First-principles data

## CaInAlSe$_4$ (space group I-4, No. 82)
SevenNet-0 (machine-learned potential) results
remark: doubtful: it relaxed to a cell whose proportions differ from the given one's by over 8%
V/N: 31.4 Å³ per atom

## TiPd$_3$ (space group I4/mmm, No. 139), with the lattice vectors of VPd$_3$
DFT (PBEsol) results
average nearest-neighbor distance: 2.697 Å
mean distance d$_{avg}$ of the 12 nearest atoms from the Ti site: 2.706 Å

## In$_4$Ga$_2$Se$_5$S (space group P3m1, No. 156), uniaxially strained by +1.2% along [1-100]
B3PW91 results
theoretical E$_g$^dir: 1.426 eV

## Gd2CN2O2 (space group P-3m1), +1.6% biaxial strain in the (0001) plane
vdW-DF2 results
highest spin magnetic moment among all atomic sites: 6.754 Bohr magnetons

## AlYMg$_2$ (space group Fm-3m, No. 225)
WC results
E$_f$: -0.07 eV per atom

## Fe$_2$Se$_3$ (space group R-3, No. 148)
MACE-MPA-0 (machine-learned potential) results
V/N: 17.3 Å³ per atom

## Mg$_4$ZnSeTe$_4$ (space group I-4m2, No. 119)
DFT (PBEsol) results
hole effective mass m$_h$* harmonically averaged over directions: 0.414 m_e
G$_H$: 13.83 GPa
E$_{VRH}$: 37.28 GPa
elastic tensor component C$_{11}$: 64.49 GPa
elastic tensor component C$_{12}$: 23.26 GPa

## VMo$_2$PtSe$_8$ (space group P2/m, No. 10)
SOGGA results
magnetization M: 0.10 Bohr magnetons per atom

## Ni$_4$AuIn (space group C2/m, No. 12)
MACE-MPA-0 (machine-learned potential) results
V/N: 13.6 Å³ per atom

## Fe$_2$AlB$_2$ (space group Cmmm, No. 65)
CHGNet 0.3.0 (machine-learned potential) results
V/N: 9.1 Å³ per atom
measured: volume 9.28 Å³/atom (diffraction)

## murdochite-type Mg$_6$MnO$_8$
PET-OMat-S (machine-learned potential) results
lowest optical-branch frequency at the BZ center (negative for an imaginary mode): 200.2 cm⁻¹

## Ag$_2$CrS$_2$F (space group P-3m1, No. 164), parallel (FM) spin order
hybrid DFT (HSE06) results
magnetization M: 0.50 Bohr magnetons per atom

## TaVW$_2$ (space group Fm-3m, No. 225)
PET-MAD-S 1.6 (machine-learned potential) results
bulk modulus B$_0$: 207 GPa

## C₁₂H₁₆Cl₂AuN₄O₂ (space group P1̄), biaxially strained by -1.6% in the (001) plane
rVV10 results
V/N: 9.8 Å³ per atom

## In$_2$SnN (space group P6$_3$/mmc, No. 194)
SG4 results
E$_f$: 0.20 eV per atom

## Y$_3$ZnGa$_2$ (space group I4/mmm, No. 139), +1.5% (001) biaxial strain
DFT (PBEsol) results
V/N: 22.1 Å³ per atom